Computed values

With HSE06@PBE, we obtain for the (11-20) surface of K2PdC2 [P-3m1] (7.8 Å film) an ionization energy of 3.9 eV.
With hybrid DFT (HSE06), we obtain for Al2AsBi (11-20) [P3m1] (4.2 Å thick layer) an ionization energy of 5.6 eV.
Calculations on Cd2SeTe (11-20) [P3m1] (8.9 Å thick layer) with DFT (PBE) yield an ionization energy of 5.6 eV.
With HSEsol, we obtain for a free-standing 2D crystal of Hf2Se3S an ionization energy of 6.2 eV.
With DFT (r2SCAN), we obtain for a sheet of HfSe2 [P63/mmc] (2 layers) an ionization energy of 6.4 eV.
With RPBE, we obtain for the (100) surface of stishovite (SiO2) [P42/mnm] (10.6 Å film) an ionization energy of 8.5 eV. As measured, SiO2 (amorphous) has an ionisation energy of 9.4 eV.
With DFT (PBE), we obtain for Ga2NP (11-20) [P3m1] (7.1 Å thick layer) an ionization energy of 5.4 eV.
Calculations on the (110) surface of rutile TiO2 [P42/mnm] (13.0 Å film) with DFT (LDA) yield an ionization energy of 7.7 eV. Measurements on it find an ionisation energy of 8.2 eV ((110) face).
Calculations on hexagonal-diamond Ge (10-10) [P6_3/mmc] (3.5 Å film with H-terminated surfaces) with r²SCAN+rVV10 yield an ionization energy of 5.0 eV.
With rev-vdW-DF2, we obtain for a sheet of HfTiN2Cl2 [Pmm2] (1 layer) (remark: doubtful) an ionization energy of 6.2 eV.
Calculations on In2Al3As5 (11-20) [R3m] (8.3 Å thick layer) with DFT (r2SCAN) yield an ionization energy of 5.4 eV.
With HSE06@PBE, we obtain for the (010) surface of Cs4RbF5 [C2/m] (4.3 Å film) an ionization energy of 7.0 eV.
With PBE0@PBE, we obtain for a free-standing 2D crystal of germanane (GeH) [P-3m1] (3-layer slab) an ionization energy of 5.6 eV.
With DFT (r2SCAN), we obtain for a free-standing 2D crystal of r-BN (3-layer slab) (remark: doubtful) an ionization energy of 6.1 eV.
Calculations on rutile GeO2 (001) [P4_2/mnm] (5.8 Å thick layer) with DFT (PBE) yield an ionization energy of 8.1 eV.
With HSE06@PBE, we obtain for a free-standing 2D crystal of Ta2Se5 [Pmmn] (2-layer slab) an ionization energy of 6.5 eV.